First-principles data

| Compound | Symmetry | Case | Method | Volume [Å³/atom] | expt. |
|---|---|---|---|---|---|
| C15 CaAl2 | Fd-3m | +3% biaxial strain in the (001) plane | DFT-PBEsol | 21.8 | unstrained CaAl2 (Fd-3m): volume = 21.49 Å³/atom (diffraction) |
| orthorhombic Ti₂N₂O | Cmc2₁, orthorhombic | under uniaxial strain of +2% in the [100] direction | DFT-PBE | 16.8 | - |
| tetragonal rubidium tetrachloropalladate (Rb₂PdCl₄) | P4/mmm, tetragonal | - | DFT-PBE | 34.1 | - |
| cubic strontium stannate | Pm3̄m, cubic | - | CHGNet 0.3.0 (machine-learned potential) | 13.9 | SrSnO3 (Pnma): volume = 13.13 Å³/atom (diffraction) |
| rock-salt TiC | Fm-3m | - | DFT (r2SCAN) | 10.1 | volume = 10.13 Å³/atom (diffraction) |
| monoclinic SnSiGe | Cm, monoclinic | - | SevenNet-0 (machine-learned potential) | 26.2 | - |
| orthorhombic NiCoPt₂ | Cmmm, orthorhombic | biaxial ε∥ = -1%, (010) plane | EAM (force field) | 12.7 | - |
| RbHS | P21/m | - | PBEsol+D3 | 25.0 | - |
| tetragonal ordered Ge₀.₅Si₀.₅O₂ | I4̄, tetragonal | biaxial ε∥ = +2.25%, (001) plane | PET-MAD-S 1.6 (machine-learned potential) | 15.8 | - |
| trigonal ordered InP₀.₅As₀.₅ | P3m1, trigonal | - | DFT-PBE | 28.0 | - |
| rhombohedral GST124 (GeSb₂Te₄) | R3̄m, rhombohedral | - | LAK | 32.0 | - |
| rhombohedral PbSi₄C₅ | R3m, rhombohedral | - | PBE+D3 | 11.9 | - |
| ScZn2 | P6/mmm | at 3 GPa | DFT (r2SCAN) | 16.5 | - |
| cubic Sr₂SbPO₆ | Fm3̄m, cubic | - | MACE-MPA-0 (machine-learned potential) | 12.9 | - |
| trigonal In₃Ga₂AlSb₆ | P3m1, trigonal | - | PET-OMat-S+D3(BJ) (machine-learned potential) | 32.0 | - |
| AlB2-type scandium diboride | - | - | LAK | 10.2 | volume = 10.08 Å³/atom (diffraction) |
| trigonal NbSi₇C₈ | P3m1, trigonal | - | DFT (LDA) | 10.7 | - |
| trigonal Al₃AsSb₂ | P3m1, trigonal | - | BLYP+D3 | 28.5 | - |
| rhombohedral NiCu₄ | R3̄m, rhombohedral | under uniaxial strain of +1.2% in the [0001] direction | MEAM (force field) | 11.7 | - |
| rhombohedral PbSnI₄ | R3̄m, rhombohedral | - | rev-vdW-DF2 | 41.7 | - |
| LaYO3 | R-3c | at 2 GPa | DFT (LDA) | 14.5 | - |
| tetragonal La₂CoO₄ | I4/mmm, tetragonal | biaxial ε∥ = -1.2%, (001) plane | DFT-PBEsol | 12.7 | unstrained La2CoO4 (Cmce): volume = 13.50 Å³/atom (diffraction) |
| hexagonal perovskite rubidium nickel chloride | - | - | DFT-PBE | 26.1 | volume = 24.74 Å³/atom (diffraction) |
| cubic nickel (Ni) | Fm3̄m, cubic | - | EAM (force field) | 10.9 | volume = 10.94 Å³/atom (diffraction) |